DFT results

DFT (r2SCAN) gives Na₅FeS₄ (space group I-42m) a volume of 23 A^3/atom. DFT (PBE) gives AuScO₂ (space group P6₃/mmc) a volume of 14 A^3/atom. DFT (r2SCAN) predicts that CrWN₂ (space group Amm2) has a crystallographic density Dx of 10.77 g/cm3, a ΔE vs. competing phases of 46 meV per atom, a cohesive energy of 5.88 eV per atom and a DOS at EF of 0.02 per eV per atom. DFT (r2SCAN) gives Y₂Mn₃Co₁₄ (space group R-3m) a formation energy from the elements of 0.0 eV per atom. DFT (r2SCAN) gives Zn₃Ta₂O₈ (space group C2/c) a formation energy from the elements of -2.4 eV per atom. DFT (r2SCAN) predicts that RbNdTa2O7 (space group P4/mmm) (remark: 4f moments left out) has a net magnetization of 0.0 μ_B/atom. r2SCAN+U gives Cs2Cr2O5 (space group I213) a crystallographic density Dx of 4.14 g/cm3 and a ΔE vs. competing phases of 181 meV per atom. r2SCAN+rVV10 predicts that RbLuS2 (space group P63/mmc) has a volume of 26 A^3/atom. In the lab, RbLuS2 (R-3m) shows a volume of 26.25 Å³/atom (293 K, diffraction). hybrid DFT (HSE06) predicts that Bi₂SnTe₄ (space group R-3m) has a formation energy from the elements of -0.3 eV per atom. In experiments on it, the formation enthalpy is -170.5 kJ/mol, or -0.2524 eV/atom (298 K, EMF). PBE+U predicts that Cr₂VO₅ (space group P-1) has a maximum local moment m_max of 2.49 μ_B, a saturation magnetic polarisation Js of 0.99 T and an energy by which FM order is favored over the best competing order of 15 meV per magnetic atom. hybrid DFT (HSE06) predicts that LiLa₃SiS₇ (space group P6₃) has a formation energy from the elements of -2.0 eV per atom. DFT (r2SCAN) gives BaTiTe₃ (space group Cmc2₁) a formation energy from the elements of -1.3 eV per atom. DFT (r2SCAN) predicts that Re4CoSi (space group I422) has a volume of 13 A^3/atom. hybrid DFT (HSE06) predicts that TaOI₂ (space group C2/m) has a calculated electronic band gap of 1.7 eV. DFT (r2SCAN) predicts that ScIrSi₂ (space group Pnma) has a crystallographic density Dx of 8.00 g/cm3, a ΔE vs. competing phases of 6 meV per atom, a cohesive energy of 6.06 eV per atom and a DOS at EF of 0.15 per eV per atom. DFT (r2SCAN) gives Sr2BiGaO6 (space group I4/m) a volume of 13 A^3/atom. hybrid DFT (HSE06) predicts that Mo₃TeSe₄S (space group P3m1) has a calculated electronic band gap of 0.0 eV. DFT (r2SCAN) gives Cs₂CuO₂ (space group Ibam) a formation energy from the elements of -1.0 eV per atom. DFT (PBE) gives MoSeCl₃ (space group C2/c) a net magnetization of 0.0 μ_B/atom. a test of r2SCAN+U's magnetic order (no splitting calculated) gives strontium molybdate(IV) (space group P-1) an average altermagnetic spin splitting (HSE06) of 0.000 eV. r2SCAN+U gives La₄Ni₃O₁₂ (space group R-3) (without spin polarization) a calculated Eg^dir of 0.80 eV. DFT (PBE) gives scheelite rubidium pertechnetate a formation energy from the elements of -1.8 eV per atom. r2SCAN+U gives LiV2F6 (space group P321) a maximum local moment m_max of 2.16 μ_B, a saturation magnetic polarisation Js of 0.59 T and an energy by which FM order is favored over the best competing order of 11 meV per magnetic atom. DFT (r2SCAN) predicts that CaRhAs (space group Pnma) has a formation energy from the elements of -1.0 eV per atom.